r²SCAN, with independent particles run on cobalt iron silicide (Co2FeSi) [#225] finished: k (film, λ = 365 nm) = 2.71, index of refraction of the film at 365 nm = 2.59
r²SCAN+rVV10 run on L12 Pt3Sn finished: heat of formation = -0.41 eV per atom [expt.: formation enthalpy -200 kJ/mol (give or take 0.022, at 298 K, by direct calorimetry)]
HSE run on bismuth rhodium telluride (BiRhTe) [#198] finished: calculated direct band gap = 0.62 eV, calculated band gap including spin-orbit coupling = 0.28 eV
PBE0 run on Ba3BP3O12 [Ibca] finished: volume per atom = 15.0 Å³/atom [expt.: volume 14.70 Å³/atom (diffraction)]
r²SCAN run on CuAgZn2 [P4/mmm], (001) surface finished: specific surface energy = 1.15 J m⁻²
r²SCAN run on Sc3PtAl3Si2 [P-62m] finished: calculated electronic band gap = 0.00 eV
r²SCAN run on CuAu-type In0.5Ga0.5P, (112) slab finished: ionization energy = 5.46 eV
rev-vdW-DF2 run on PtSbTe [P3m1] finished: total magnetic moment per atom = 0.00 Bohr magnetons per atom
Boltzmann equation in r²SCAN+rVV10 run on lithium aluminum telluride (LiAlTe2) [#122] finished: wave-like tunneling fraction of the lattice thermal conductivity at 300 K from the Boltzmann transport equation with r2SCAN = 1.53 %, ratio of κL in the most conductive direction to that in the least conductive at 300 K (Boltzmann transport, r²SCAN) = 1.34, minimum over directions of the lattice thermal conductivity κl at 300 K from r2SCAN Boltzmann transport = 5.64 W m-1 K-1, r2SCAN Boltzmann-equation mean phonon linewidth relative to frequency at 300 K = 1.04 %, mean phonon thermal conductivity κph at 300 K calculated using r2SCAN with van der Waals corrections = 6.28 W m-1 K-1
r²SCAN run on ruthenium boride (RuB4) [#59], (110) slab finished: specific surface energy = 1.90 J m⁻²
r²SCAN with independent particles and HSE06's gap, at long wavelengths run on ZnGa2GeN4 [#31] finished: zero-frequency birefringence at the independent-particle level = 0.021, independent-particle refractive index in the long-wavelength limit = 2.21
r²SCAN+rVV10 run on Ba3SiBr2 [#71] finished: K0 = 24 GPa